First-principles data

LDA run on ZrGe2SiSe8 (C2/m) finished: volume per atom = 22 A^3/atom
r²SCAN run on ordered Si0.5Ge0.5 (No. 166) finished: volume per atom = 21 A^3/atom
PBEsol run on Zn4SeS3 (P-43m) finished: volume per atom = 20 A^3/atom
PBEsol run on alpha-Ag3VO4, biaxially strained by -0.75% in the (001) plane finished: volume per atom = 14 A^3/atom [lab value: unstrained Ag3VO4 (C2/c): volume = 14.58 Å³/atom (100 K, diffraction)]
PET-OMAD-S (machine-learned potential) run on Si7C3Ge4 (No. 44), P = 5 GPa finished: volume per atom = 15 A^3/atom
r²SCAN run on Hf2MoN3 (P-3m1), +1.2% biaxial strain in the (0001) plane finished: volume per atom = 11 A^3/atom
PBEsol run on Ti2ZrMoSi4 (No. 25) finished: volume per atom = 15 A^3/atom
PBE run on TiZrGe2 (P-6m2) finished: volume per atom = 18 A^3/atom
SevenNet-l3i5 (machine-learned potential) run on Ag2InGaTe4 (No. 42) finished: volume per atom = 33 A^3/atom
PBE run on MgCu2ZnO4 (No. 47) finished: volume per atom = 10 A^3/atom
PBEsol run on Na2HfMoO6 (R3), +0.5% uniaxial strain along [1-100] finished: volume per atom = 12 A^3/atom
PBE run on SbAl2BN4 (No. 8), P = 5 GPa finished: volume per atom = 11 A^3/atom
PET-OMAD-S+D3(BJ) (machine-learned potential) run on ordered GaP0.25As0.75 (No. 6), P = 1.5 GPa finished: volume per atom = 21 A^3/atom
LDA run on Ni3Sn2Bi2 (No. 8), biaxially strained by -2% in the (010) plane finished: volume per atom = 18 A^3/atom
PBE+U run on EuMnSe2 (Pnma) finished: volume per atom = 29 A^3/atom
PBEsol run on wurtzite AlN, P = 2.5 GPa finished: volume per atom = 10 A^3/atom [lab value: AlN (P63mc) at ambient pressure: volume = 10.43 Å³/atom (diffraction)]